Simulation summary

HISS run on V2AgO6 (P-1) finished: largest spin moment on one atom = 0.620 μB
r2SCAN run on Sr3Cr2O8 (C2) finished: largest spin moment on one atom = 0.817 μB
r2SCAN+rVV10 run on LiFeSiO4 (Pc) finished: largest spin moment on one atom = 3.887 μB
r2SCAN+rVV10 run on double perovskite Ca2NiWO6 finished: largest spin moment on one atom = 1.681 μB; vs expt.: ordered moment 1.94 μB (for Ni, 10 K, neutron powder diffraction)
HSE06 run on MoVSe3Te (P3m1) finished: largest spin moment on one atom = 1.314 μB
v2-sregTM run on MnCr2S4 (P-1) finished: largest spin moment on one atom = 3.954 μB; vs expt.: MnCr2S4 (Fd-3m): ordered moment 4.7 μB (for Mn, at 4.2 K, by neutron diffraction)
LDA+U run on BiCrF6 (R-3) finished: largest spin moment on one atom = 2.807 μB
PBEsol+SOC run on RaMoF6 (R-3m) finished: largest spin moment on one atom = 1.667 μB, largest orbital moment on one atom, in size = 0.384 μB
PBEsol+U run on Li6CuB4O10 (P1) finished: largest spin moment on one atom = 0.656 μB
SCAN+rVV10 run on (10-10)-oriented KCrS2 surface (P-3m1), 9.3 Å film finished: largest spin moment on one atom = 3.028 μB
r2SCAN run on Gd2NCl3 (Pbcn), neutral V_Cl (8-fold site), 24-atom cell finished: largest spin moment on one atom = 6.815 μB
HISS run on SrCo2O3 (Cmmm) finished: largest spin moment on one atom = 0.927 μB
r2SCAN run on RuTlF6 (R-3) finished: largest spin moment on one atom = 1.825 μB
HSE06 run on BaCaMn2O5 (P4/mmm) (remark: not the ground state) finished: largest spin moment on one atom = 3.459 μB
PBEsol run on Ba2CrO3F (P4/nmm), (100) surface, 9.8 Å film finished: largest spin moment on one atom = 2.348 μB
PBEsol run on AgCrTiS4 (P2/m) finished: largest spin moment on one atom = 2.531 μB
HSE06 run on (001)-oriented V4AlSe8 surface (F-43m), 15.1 Å film (remark: doubtful: the cells may be in different spin or electronic states, so their differences needn't come from the stated change) finished: largest spin moment on one atom = 2.042 μB
r2SCAN+rVV10 run on Na2ReI6 (P-31m) (remark: not the ground state) finished: largest spin moment on one atom = 2.333 μB
DD-r2SCANH run on Cs2K2HgAs2 (R-3m), neutral Cs vacancy, 28-atom cell finished: largest spin moment on one atom = 0.096 μB
SCAN+rVV10 run on Na3Mn2SbO6 (C2/m) finished: largest spin moment on one atom = 4.499 μB
r2SCAN+rVV10 run on NiMoF6 (R-3), neutral Mo_Ni, 32-atom cell (remark: doubtful: the result may have an error that comes from the set-up or the analysis) finished: largest spin moment on one atom = 1.909 μB
LDA run on MnNi2S6 (C2/m), sheet, 2 layers finished: largest spin moment on one atom = 2.634 μB
r2SCAN+rVV10 run on NaMnSi2O6 clinopyroxene finished: largest spin moment on one atom = 3.437 μB
BLYP+U run on Cs8LiNi11S16 (Amm2) (remark: doubtful) finished: largest spin moment on one atom = 0.053 μB